LDA gives zirconium titanium oxide (ZrTiO4) (space group P2_1, no. 4) (+1.5% strain applied along the [010] axis) (remark: doubtful) a harmonic mean of the directional hole effective masses of 1.433 mₑ.
PET-OMAD-S (machine-learned potential) gives WMoRu6 intermetallic (space group P-6m2, no. 187) a lowest Γ-point phonon frequency excluding acoustic modes (imaginary reported as negative) of 92.76 cm⁻¹.
CHGNet 0.3.0 (machine-learned potential) gives Be5Pt (space group F-43m) a modulus of rigidity (Hill average) of 46.74 GPa, a Hill Young's modulus E_H of 127.5 GPa, an elastic constant C11 of 209.0 GPa, an elastic constant C12 of 128.9 GPa, an elastic constant C44 of 51.81 GPa and a Poisson's ratio (Voigt–Reuss–Hill average) of 0.363.
PBEsol predicts that Pb2TiZrO6 (space group P4/mmm) (at 4.5 GPa) has a harmonic mean of the directional hole effective masses of 0.422 mₑ.
PBE+U gives cesium manganese vanadium oxide (Cs3Mn2VO8) (space group P-3m1, no. 164) a net magnetization of 0.43 Bohr magnetons per atom.
rev-vdW-DF2 predicts that Nb4S6SeTe (space group P3m1, no. 156) (remark: doubtful) has a D(E) averaged from about 0.4 eV below to about 0.4 eV above E_F of 0.733 states/eV per atom.
PBEsol predicts that gallium aluminum arsenide (GaAl2As3) (space group Imm2, no. 44) (pressurized to 4.5 GPa) has a lowest Γ-point phonon frequency excluding acoustic modes (imaginary reported as negative) of 74.07 cm⁻¹, a direction-averaged optical dielectric constant of 10.26 and a long-wavelength index of refraction (isotropic average) of 3.204.
MACE-MPA-0 (machine-learned potential) predicts that palladium indium antimonide (Pd8In3Sb) (space group P-6m2, no. 187) has a ΔH_f of -0.48 eV atom⁻¹.
SCAN gives B2 NbRu (space group Pm-3m) a D(E) averaged from about 0.2 eV below to about 0.2 eV above E_F of 1.469 states/eV per atom and a ⟨v_F⟩ of 3.370 10⁵ m/s.
PBEsol predicts that In2AlP2As (space group P3m1, no. 156) (at the lattice parameters of In2GaP2As) has a calculated smallest valence-to-conduction band gap at the same k-point of 0.595 eV.
PBEsol gives pyrophanite (MnTiO3) (at the lattice parameters of ZnTiO3) a net magnetization of 1.00 Bohr magnetons per atom.
PBEsol+D3(BJ) gives indium gallium selenide (In3GaSe4) (space group P3m1, no. 156) a calculated E_gap of 0.24 eV.
LDA gives Sc2GaAlN4 (space group R3m) a cell volume per atom of 9.8 Å³ per atom.
AM05 gives MoSiC2 (space group P6_3mc, no. 186) a D(E) averaged from about 0.2 eV below to about 0.2 eV above E_F of 0.347 states/eV per atom.
r2SCAN predicts that CdPbSeTe (space group Pmm2, no. 25) has a harmonic mean of the directional hole effective masses of 0.540 mₑ.
rev-vdW-DF2 predicts that InBiS2 (space group P3m1) (at 4.5 GPa) has a cell volume per atom of 27.6 Å³ per atom.
Experimentally, MgAu (Pm-3m) at ambient pressure has a volume of 17.48 Å³/atom (diffraction). LAK predicts that B2 MgAu (space group Pm-3m) (at 8 GPa) has a cell volume per atom of 16.7 Å³ per atom.
In experiments on InN (F-43m), the highest zone-centre phonon is 457 cm⁻¹ (film, Raman scattering). PBEsol predicts that rock-salt InN (remark: without LO-TO splitting) has a top zone-centre optical mode of 273 cm⁻¹.
PET-OMAD-S (machine-learned potential) gives Ti2W5 intermetallic (space group Fmmm, no. 69) (-1% strain applied along the [100] axis) an E(ε) − E(0) of 1.037 meV/atom and a σ_uniaxial (tensile > 0) of -2.126 GPa.
PET-OMAD-S (machine-learned potential) predicts that AlB2-type YB2 has a K_0 of 154 GPa.
As measured, HgTe (F-43m) has a volume of 34.01 Å³/atom (diffraction). PBE predicts that rock-salt HgTe has a cell volume per atom of 28.9 Å³ per atom.
r2SCAN gives MoSi3C4 (space group P3m1, no. 156) a cell volume per atom of 11.0 Å³ per atom.
Experiment gives MgSe (rocksalt, Fm-3m) a formation enthalpy of -272.3 kJ/mol (298 K). vdW-DF-cx predicts that wurtzite MgSe (space group P6_3mc, no. 186) has a ΔH_f of -1.30 eV atom⁻¹.
PBEsol predicts that a two-dimensional (2D) nanosheet of TiPtS2Se2 (at the lattice parameters of SnPtS2Se2) (remark: doubtful) has an ionization potential of 5.81 eV.
PBE+D3(BJ) predicts that Li3PS4 (space group I-42m, no. 121) ((110) biaxial strain, ε = +1.5%) (remark: doubtful) has a harmonic mean of the directional hole effective masses of 1.623 mₑ.
r2SCAN predicts that barium tungsten oxide (BaW6O18) (space group P6mm, no. 183) has a D(E) averaged from about 0.4 eV below to about 0.4 eV above E_F of 0.157 states/eV per atom.
PET-OMat-S (machine-learned potential) gives InAl3AsSb3 (space group Cm, no. 8) a lowest Γ-point phonon frequency excluding acoustic modes (imaginary reported as negative) of 37.19 cm⁻¹.
PBEsol gives NiAuSn8 (space group C222) a unit-cell parameter a of 6.400 Å, a lattice parameter b of 11.43 Å, a c-axis length of 6.428 Å, a ρ_calc of 8.515 g/cm^3, an average nearest-neighbor distance ⟨d_NN⟩ of 2.713 Å and a minimum first-shell distance around Ni of 2.697 Å.
When ZrO2 (tetragonal, P42/nmc) at ambient pressure is measured, the band gap is 5.78 eV (direct). GW (G0W0 from PBEsol) gives tetragonal ZrO2 (pressurized to 8 GPa) a calculated E_gap of 5.69 eV.
PBEsol gives a sheet of CoNbSe4 an average nearest-neighbor distance ⟨d_NN⟩ of 2.439 Å, a vertical height h between the lowest and highest atoms of 3.357 Å, a unit-cell parameter a of 3.425 Å, a lattice parameter b of 5.499 Å and an average distance from the Co site to its 6 nearest neighbors of 2.420 Å.
r2SCAN predicts that indium gallium telluride (InGaTe3) (space group R32, no. 155) has a ρ_calc of 6.207 g/cm^3, an average nearest-neighbor distance ⟨d_NN⟩ of 2.855 Å, a unit-cell parameter a of 7.303 Å, a c-axis length of 19.72 Å and an average distance from the Te site to its 4 nearest neighbors of 2.922 Å.
rev-vdW-DF2 gives Si3C2Sn (space group P3m1) (at 4 GPa) a calculated E_gap of 0.00 eV.